Task: estimate the GGA-PBEsol result for a (110) slab of B2 CoAl (Pm-3m) (d_slab = 6.0 Å).
Answer: work function 4.9 eV

Q: What does GGA-PBE give for a neutral Ba self-interstitial in Ba2IrO4 (I4/mmm) (calculated in a cell of 35 atoms) (remark: doubtful)?
A: The density of states within about 0.4 eV of the Fermi level is 0.328 states/eV per atom.

Q: What does GGA-PBE give for a (010) slab of Bi4PO4Cl (C2/m) (d_slab = 3.9 Å)?
A: The mean distance to the nearest neighbour is 2.242 Å, the distance between the film's outermost nuclei is 2.083 Å and the shortest distance between two atoms is 2.065 Å.

Task: estimate the HSE result for a (110) slab of half-Heusler TiPtGe (d_slab = 8.4 Å) (remark: doubtful: the step to a band edge, which was taken from another method's bands, may not hold here).
Answer: electron affinity 4.2 eV

Q: What does PBEsol+D3 give for a two-dimensional structure of ordered In0.5Ga0.5S (R3m) (4-layer slab) (remark: doubtful)?
A: The electron affinity is 5.6 eV.

As measured, Cr3Te4 (C2/m) has an ordered moment of 2.68 μB (monoclinic, single crystal, for Cr, 3 K, field-dependent magnetization M(H)).
Q: What does GGA-PBE give for monoclinic Cr3Te4?
A: The density of states within about 0.2 eV of the Fermi level is 0.335 states/eV per atom, the spin polarisation near the Fermi level is 89.06 % and the largest spin moment on one atom is 3.376 μB.

Task: estimate the GGA-PBEsol result for NaYBi (I4/mmm).
Answer: lattice constant a 4.777 Å, lattice constant c 16.65 Å, density 5.610 g/cm³, mean distance to the nearest neighbour 3.205 Å and shortest distance between two atoms 3.201 Å

Q: What does optB88-vdW give for a (010) slab of ordered W0.5Mo0.5 (Cmmm) (d_slab = 4.5 Å)?
A: The work function is 4.4 eV.

Q: What does GGA-PBE give for a (11-20) slab of TiWC (P3m1) (d_slab = 4.5 Å)?
A: The surface energy is 3.2 J/m².

Q: What does GGA-PBEsol give for a neutral missing P atom (site 3 of 4) in Ga3P2As (P1) (calculated in a cell of 24 atoms)?
A: The mean outward shift of the defect site's first shell of neighbours is -0.120 Å and the largest shift of a host atom is 0.454 Å.

Task: estimate the PET-OMat-S (machine-learned potential) result for a (001) slab of Mn2Ru3 (Immm) (d_slab = 6.6 Å) (remark: not the ground state).
Answer: surface energy 2.7 J/m²

Q: What does PBE+D3(BJ) give for a sheet of InS (P63/mmc) (4 layers)?
A: The hole mass (harmonic mean over directions) is 2.654 m_e.